Computed values

| Crystal | Symmetry | System | Method | Remark | Result | expt. |
|---|---|---|---|---|---|---|
| C14H14N4O6 | P-1 | +3% uniaxial deformation along [100] | r²SCAN+D3(BJ) | - | volume per atom 8.8 Å³ per atom | unstrained C14H14N4O6 (P-1): volume = 8.87 Å³/atom (100 K, diffraction) |
| HfGeSi2O8 | I-4m2 | - | LDA | doubtful: it includes the strain energy of another functional's geometry | formation energy -2.82 eV atom⁻¹ | - |